GW (G0W0 from PBE) predicts that cubic perovskite MgCsF₃ has a computed energy band gap of 10.60 eV. HSE06 hybrid DFT predicts that a free-standing 2D crystal of PtZrS₄ has a computed energy band gap of 1.64 eV. DFT (PBEsol) gives a free-standing 2D crystal of ZrHf₄Se₁₀ (+4.8% biaxial strain in its plane) a computed energy band gap of 0.92 eV. HSE06@PBE gives orthorhombic Ta₂O₅ [Pbam] a computed energy band gap of 4.82 eV. When Ta2O5 (Amm2) is measured, the band gap is 4.0 eV (powder, diffuse reflectance). revPBE predicts that monoclinic BiSbSe₃ [Cc] (+2% biaxial strain in the (100) plane) has a computed energy band gap of 0.73 eV. PBEsol+D3 predicts that InNaCs₂F₆ double perovskite has a computed energy band gap of 5.12 eV. DFT (PBEsol) gives orthorhombic Sn₈ZnNi [C222] a computed energy band gap of 0.00 eV. TPSS gives monoclinic Ta₂ZrCdO₈ [Cm] a computed energy band gap of 3.42 eV. GFN1-xTB (tight binding) gives rhombohedral Ge₉Si [R3m] (+2% uniaxial strain along [11-20], other dimensions held) a computed energy band gap of 0.00 eV. HSE06@PBE predicts that cubic TaZnLaSrO₆ [F4̄3m] has a computed energy band gap of 5.36 eV. HSE06 hybrid DFT predicts that a free-standing 2D crystal of GeCrTe₃ (+3.6% biaxial strain in its plane) (remark: doubtful: the step to a band edge, which was taken from another method's bands, may not hold here) has a computed energy band gap of 1.32 eV. DFT (PBE) gives tetragonal HfAl₂SrO₆ [P4/mmm] a computed energy band gap of 2.24 eV.